First-principles data

We ran HSE on tetragonal chromium boride Cr$_{2}$B (I4/mcm, No. 140) (under 1.5 GPa) and found that its V/N is 9.0 Å³/atom. When Cr2B (I4/mcm) at ambient pressure is measured, the volume is 9.67 Å³/atom (diffraction).

When tetragonal lanthanum rhodium palladium arsenide La$_{2}$Rh$_{4}$PdAs$_{3}$ (P$\bar{4}$m2, No. 115) is calculated with HSE, the DOS within ~0.2 eV of E$_{F}$ is 0.344 states/eV per atom.